BaYb2Si3O10 (P21/m): calculated and measured properties

Volume: calculated: r²SCAN 13.27 Å³/atom | expt.: 13.26 Å³/atom (diffraction)